Calculated properties

Crystal	Symmetry	System	Method	Result	experimental value
Y2B	R-3m	-	DFT-PBE	density of states N(E) averaged over approximately EF ± 0.2 eV 1.903 states/eV per atom; mean Fermi velocity ⟨vF⟩ 1.626 10⁵ m/s	-
ω-Ti	-	under biaxial strain of -1.5% in the (0001) plane, other dimensions fixed	DFT-PBEsol	density of states N(E) averaged over approximately EF ± 0.2 eV 0.942 states/eV per atom; mean Fermi velocity ⟨vF⟩ 2.527 10⁵ m/s; unscreened plasma energy averaged over polarisation directions 3.626 eV; ωp (basal plane) 3.623 eV; free-carrier plasma energy in the c direction 3.632 eV; ρ × λ (directional average) 12.23 10⁻¹⁶ Ω m²	unstrained Ti (P63/mmc): plasma energy 2.52 eV (Drude fit by eye to infrared optical constants)
YAl2	Fd-3m	-	DFT (r2SCAN)	density of states N(E) averaged over approximately EF ± 0.2 eV 0.532 states/eV per atom; unscreened plasma energy averaged over polarisation directions 3.702 eV; ρ × λ (directional average) 17.69 10⁻¹⁶ Ω m²	-
Ba2N	R-3m	external pressure of 1 GPa	DFT (r2SCAN)	density of states N(E) averaged over approximately EF ± 0.2 eV 0.546 states/eV per atom; mean Fermi velocity ⟨vF⟩ 3.035 10⁵ m/s; unscreened plasma energy averaged over polarisation directions 2.163 eV; ωp (basal plane) 2.591 eV; free-carrier plasma energy in the c direction 0.781 eV; ρ × λ (directional average) 34.66 10⁻¹⁶ Ω m²	-